Simulation summary

Within PBE, potassium hexachlorotungstate(IV) (K2WCl6) (Fm-3m, No. 225) is found to have a density of states within about 0.2 eV of the Fermi level of 0.942 states/eV per atom.

Within r2SCAN, ordered Mg0.25Zn0.75O (Cc, No. 9) (ε_biax = -3% in the (001) plane, all other strains zero) is found to have a mean electron effective mass of 0.26 m_e.

Within GFN1-xTB (tight binding), nickel monosilicide (NiSi) (Fm-3m, No. 225) is found to have a volume of 14.5 Å³/atom. In the lab, NiSi (Pnma) shows a volume of 12.10 Å³/atom (diffraction).

Within PBE+U, EuLaZn5Sn (Cmcm, No. 63) is found to have a formation energy of -0.41 eV/atom.

In2GaAlO6 (Cm, No. 8) was studied in PBE, where its mean electron effective mass equals 0.19 m_e.

Within LDA, MgCdZnS3 (P3m1, No. 156) (remark: doubtful: it includes the strain energy of another functional's geometry) is found to have a formation energy of -0.90 eV/atom.

Sn3S5Se (P3m1, No. 156) (at p = 1.5 GPa) was studied in LDA, where its mean electron effective mass equals 0.29 m_e.

Within PBE, WTi4C5 (R-3m, No. 166) (+1.2% strain applied along the [0001] axis) is found to have a density of states within about 0.2 eV of the Fermi level of 0.234 states/eV per atom, an energy relative to the unstrained cell of 1.974 meV/atom and a uniaxial stress, positive in tension of 5.327 GPa.